Calculations on AlGa3P2N2 (space group Amm2) with r2SCAN+D3(BJ)-ATM (remark: doubtful: it includes the strain energy of another functional's geometry) yield an enthalpy of formation of -0.48 eV atom⁻¹. Calculations on NaBO2 (space group I-42d) with DFT-r2SCAN yield a crystallographic density D_x of 3.239 g/cm^3, an avg. NN distance r_NN of 1.686 Å, an a of 4.604 Å, a c of 6.367 Å and an average distance from the Na site to its 4 nearest neighbors of 2.269 Å. In experiments on NaBO2 (R-3c), the density is 2464 kg/m³ (298 K). Calculations on MoBa3O6 (space group R-3) with DFT-PBEsol yield a mean atomic volume of 17.9 Å^3/atom. Calculations on TiHf2Se6 (space group R-3) (-1.5% biaxial strain in the (0001) plane) with r2SCAN+D3(BJ) (remark: doubtful: the gap is so narrow that the bands may be crossed or inverted) yield a theoretical minimum direct band gap of 0.765 eV. With DFT-r2SCAN, we obtain for CdAuNi2 (space group P4/mmm) (+1% uniaxial strain along [100]) a softest optical mode frequency at q = 0 (negative if unstable) of 81.26 1/cm. Calculations on NiTeSe (space group Pmn2_1) (on the lattice of PdTeSe) with PBEsol+DMFT yield a highest long-lived on-site d-electron moment in the paramagnetic (PM) phase of 0.259 μB, a largest instantaneous d-shell magnetic moment of 1.062 μB and a QP mass enhancement of 1.568. Calculations on Nb (space group Fddd) (+1.5% biaxial strain in the (010) plane) with DFT-HSE06 yield a mean atomic volume of 18.4 Å^3/atom. Measurements on unstrained Nb (Im-3m) find a volume of 17.98 Å³/atom (diffraction). Calculations on Ti4W (space group C2/m) with EAM (force field) yield a mean atomic volume of 17.5 Å^3/atom. Calculations on D019 YMg3 (space group P6_3/mmc) with DFT-r2SCAN yield a mean atomic volume of 25.1 Å^3/atom. Calculations on Li5Cd4 (space group P-3m1) with DFT-PBEsol yield a softest optical mode frequency at q = 0 (negative if unstable) of 46.85 1/cm, a phonon-induced electrical resistivity parallel to the basal plane at 300 K of 10.77 μΩ·cm, a phonon-induced electrical resistivity in the c direction at 300 K of 16.25 μΩ·cm, an electron-phonon coupling strength λ of 0.443 and an electronic mean free path at T = 300 K of 9.634 nm. Calculations on ScInAl2N4 (space group C2/m) (-1% biaxial strain in the (001) plane) with DFT-PBEsol yield a mean atomic volume of 9.9 Å^3/atom. With TM, we obtain for cubic antiperovskite ZnFe3C a net spin moment of 0.85 μB/atom. Calculations on SnHf2Se6 (space group P-3m1) (+1.5% biaxial strain in the (0001) plane) with HSE06+D3 yield a theoretical minimum direct band gap of 1.884 eV, an energy relative to the unstrained structure of 4.799 meV atom⁻¹ and an average in-plane stress (σ_xx + σ_yy)/2 (tensile > 0) of 1.974 GPa. Calculations on AuRu (space group P4/nmm) with AM05 yield an electronic density of states near the Fermi level (within about 0.2 eV) of 0.822 states/eV per atom and an average Fermi velocity of 4.092 10⁵ m/s. Calculations on AgZnPO4 (space group I-4) with PBEsol+U yield an incompressibility of 81 GPa. With PET-OMat-S (machine-learned potential), we obtain for Ag5Sr (space group P6/mmm) a softest optical mode frequency at q = 0 (negative if unstable) of 44.90 1/cm.